DFT results

crystal  symmetry  system  method  remark  highest optical phonon frequency at Γ [cm^-1]  measured
HfNiPb  F4̄3m  -  PBE  without LO-TO splitting  204  -
InAs  -  (001) in-plane biaxial strain of -2%  SevenNet-l3i5+D3(BJ) (machine-learned potential)  without LO-TO splitting  206  unstrained InAs (F-43m): highest zone-centre phonon 215 cm⁻¹ (polycrystal, far-infrared reflectivity)
Pb₂ZrTiO₆  P4/mmm  -  PBEsol  doubtful; without LO-TO splitting  740  -
Ga₂CS  P3m1  (101̄0) in-plane biaxial strain of +3.6%  PET-MAD-S 1.6 (machine-learned potential)  without LO-TO splitting  613  -